tetragonal In2ZnGeO6 (I4/m) by MACE-MPA-0 (machine-learned potential) → volume 11.5 Å³/atom
Pb2Zr7O16 (R-3) by PBE (remark: doubtful) → mean electron mass 0.83 m_e
SnPt2S6, sheet by WC → theoretical smallest direct gap 1.944 eV
NiCo5Pd2 (P3m1) by LDA → net moment 1.12 μB/atom
trigonal ordered W0.5Mo0.5S1.75Se0.25 (P3m1), under biaxial strain of -1% in the (0001) plane by LDA → mean electron mass 0.56 m_e
cubic BiHgCa (F-43m) by PET-MAD-S 1.6 (machine-learned potential) → shear modulus (Hill average) 2.56 GPa, Young's modulus (Hill average) 7.56 GPa, elastic constant C11 52.61 GPa, elastic constant C12 47.05 GPa, elastic constant C44 2.43 GPa, Poisson's ratio (Hill average) 0.474
cubic Cu3Ni (Pm-3m), in the unit cell of PtCu3 by PBE → mean Fermi velocity 3.780 10⁵ m/s, largest spin moment on one atom 0.000 μB
orthorhombic Ti3SrBa2O9 (Cmmm), at p = 4 GPa by rigid-ion Morse (force field) → volume 12.3 Å³/atom
α-quartz silicon dioxide (P3221), uniaxially strained by -3% along [1-100] by PBEsol → volume 12.6 Å³/atom; vs experimental value: unstrained SiO2 (P3121): volume = 12.56 Å³/atom (diffraction)
Ta2BiScO4S4, free-standing 2D crystal by HSE06 → theoretical smallest direct gap 2.763 eV
In2AlSb3 (P-3m1) by r2SCAN → elastic constant C33 71.72 GPa, elastic constant C44 31.34 GPa, Poisson's ratio (Hill average) 0.371, longitudinal speed of sound in a polycrystal 3.510 km/s, transverse speed of sound in a polycrystal 1.590 km/s, elastic Debye temperature 178.8 K
tetragonal Zr5Si3 (I4/mcm) by PBE → density 5.854 g/cm³, mean distance to the nearest neighbour 2.715 Å, lattice constant a 7.005 Å, lattice constant c 12.50 Å, mean distance from the Zr site to its first shell of neighbours 3.046 Å; vs experimental value: Zr5Si3 (hexagonal, P63/mcm): density = 5.88 g/cm³ (theoretical density)
V3Co (Pm-3n) by PBEsol (remark: doubtful) → density of states within about 0.2 eV of the Fermi level 0.750 states/eV per atom
Ge3Si (P-6m2), +1% uniaxial strain along [0001] by PBE0 → theoretical smallest direct gap 1.514 eV
ThZn2 (P6/mmm) by r2SCAN (remark: doubtful) → mean Fermi velocity 3.414 10⁵ m/s
rhombohedral VBiC2 (R3m) by PET-OMat-S+D3(BJ) (machine-learned potential) → volume 16.2 Å³/atom